r2SCAN run on TiCr2 [Fd-3m], Co substituting for Cr, 6.25% Co finished: lattice parameter a = 6.809 Å, average distance from the dopant site to its 6 nearest neighbors = 2.421 Å, volume change per atom = -0.608 %
PBEsol run on B1 CdSe, Hg_Cd, 1 of 16 replaced finished: lattice parameter a = 5.646 Å, average distance from the dopant site to its 6 nearest neighbors = 2.851 Å, volume change per atom = 0.981 %
r2SCAN run on ZnIr2Se4 [I41/amd], Sb substituting for Se, 1 in 16 finished: lattice parameter a = 7.452 Å, cell parameter along the c axis = 10.57 Å, average distance from the dopant site to its 4 nearest neighbors = 2.591 Å, volume change per atom = 1.163 %
r2SCAN run on BaAg2Ge2 [I4/mmm], Ga substituting for Ge, 10% Ga finished: lattice parameter a = 4.639 Å, cell parameter along the c axis = 10.69 Å, average distance from the dopant site to its 5 nearest neighbors = 2.658 Å, volume change per atom = 0.073 %
r2SCAN run on HfSc₂B₆ [P6/mmm] finished: lattice parameter a = 5.438 Å, cell parameter along the c axis = 3.505 Å, theoretical density = 6.165 g/cm^3, mean nearest-neighbor separation = 2.046 Å, shortest nearest-neighbor distance = 1.809 Å
r2SCAN run on PtRh₂Mg [P4/mmm] finished: lattice parameter a = 3.867 Å, cell parameter along the c axis = 3.882 Å
r2SCAN run on AlIr₂Pt₃ [Cmmm] finished: lattice parameter a = 3.862 Å, cell length b = 11.63 Å, cell parameter along the c axis = 7.811 Å, theoretical density = 18.86 g/cm^3, mean nearest-neighbor separation = 2.675 Å, mean bond length at the Al site for 12-fold coordination = 2.734 Å
r2SCAN run on BiLa₄As₂Te [P2/m] finished: lattice parameter a = 7.774 Å, cell length b = 4.492 Å, cell parameter along the c axis = 7.882 Å, theoretical density = 6.655 g/cm^3, mean nearest-neighbor separation = 3.142 Å, mean bond length at the As site for 6-fold coordination = 3.099 Å
PBEsol run on MnBiSe₃ [P2₁/m] finished: lattice parameter a = 5.984 Å, cell length b = 3.638 Å, cell parameter along the c axis = 10.59 Å, theoretical density = 7.216 g/cm^3, mean nearest-neighbor separation = 2.589 Å, β angle of the conventional unit cell = 91.47 degrees
r2SCAN run on CuFeCoGe2 [Pmma], Li substituting for Cu, 25% Li finished: lattice parameter a = 4.900 Å, cell length b = 3.885 Å, cell parameter along the c axis = 6.583 Å, average distance from the dopant site to its 12 nearest neighbors = 2.587 Å, volume change per atom = -0.088 %
PBEsol run on Ga₇Pt₄Sr₃ [P1̄], Fe_Pt (5-fold site), 1 of 8 replaced finished: lattice parameter a = 4.340 Å, cell length b = 8.294 Å, cell parameter along the c axis = 8.510 Å, average distance from the dopant site to its 5 nearest neighbors = 2.475 Å, volume change per atom = -0.574 %
r2SCAN run on Ga₆NP₂As₃ [Pm], S_N, 1 of 4 replaced finished: lattice parameter a = 6.666 Å, cell length b = 3.874 Å, cell parameter along the c axis = 9.402 Å, average distance from the dopant site to its 4 nearest neighbors = 2.530 Å, volume change per atom = 2.459 %
HSE06 run on sillimanite (Al2SiO5) [Pnma] finished: lattice parameter a = 7.692 Å, cell length b = 5.762 Å, cell parameter along the c axis = 7.499 Å; vs experimental value: a = 7.681, b = 5.777, c = 7.488 Å (298 K, diffraction, on the paper's own axes)
r2SCAN run on BeHg6Te7 [R3], Cd substituting for Hg (site 1 of 2), 1 in 12 finished: lattice parameter a = 12.01 Å, cell parameter along the c axis = 11.15 Å, average distance from the dopant site to its 4 nearest neighbors = 2.835 Å, volume change per atom = -0.100 %
PBEsol run on Cr₅CuSe₈ [I4̄m2], Zn_Cr (4-fold site), 1 of 10 replaced finished: lattice parameter a = 7.301 Å, cell parameter along the c axis = 10.30 Å, average distance from the dopant site to its 4 nearest neighbors = 2.418 Å, volume change per atom = -0.147 %
r2SCAN run on Ag3NbS2Se2 [Cmm2] finished: lattice parameter a = 8.446 Å, cell length b = 8.848 Å, cell parameter along the c axis = 6.115 Å
r2SCAN run on LiNbO3-type ZnGeO₃, Na_Zn, 1 of 8 replaced finished: lattice parameter a = 5.029 Å, cell parameter along the c axis = 13.06 Å, average distance from the dopant site to its 3 nearest neighbors = 2.115 Å, volume change per atom = 0.596 %
PBEsol run on TiIrRhGa [I-4m2], Zr substituting for Ti, 1 in 8 finished: lattice parameter a = 4.077 Å, cell parameter along the c axis = 6.819 Å, average distance from the dopant site to its 12 nearest neighbors = 2.778 Å, volume change per atom = 1.302 %
HSE06 run on ordered Sn₀.₂₅Ge₀.₇₅O₂ [C2/m] finished: lattice parameter a = 8.952 Å, cell length b = 5.905 Å, cell parameter along the c axis = 4.504 Å
r2SCAN run on ZnRuSrP [P4/nmm] finished: lattice parameter a = 3.969 Å, cell parameter along the c axis = 11.21 Å
HSE06 run on ZnCd₃STe₃ [R3m] finished: lattice parameter a = 4.442 Å, cell parameter along the c axis = 43.73 Å, theoretical density = 5.449 g/cm^3, mean nearest-neighbor separation = 2.666 Å, shortest nearest-neighbor distance = 2.541 Å
r2SCAN run on InMgCl₃ [Pm3̄m], Br_Cl, 1 of 24 replaced finished: lattice parameter a = 4.988 Å
r2SCAN run on PtRhWV [Pmmm], Fe_W, 1 of 8 replaced (remark: doubtful) finished: lattice parameter a = 3.807 Å, cell length b = 3.847 Å, cell parameter along the c axis = 3.886 Å, average distance from the dopant site to its 12 nearest neighbors = 2.715 Å, volume change per atom = -0.435 %
r2SCAN run on Sn₃Ga₂Zn₃N₈ [P4̄], C_N (next to 1 Ga, 2 Sn and 1 Zn), 12.5% C doping finished: lattice parameter a = 4.703 Å, cell parameter along the c axis = 9.441 Å, average distance from the dopant site to its 4 nearest neighbors = 2.066 Å, volume change per atom = 0.741 %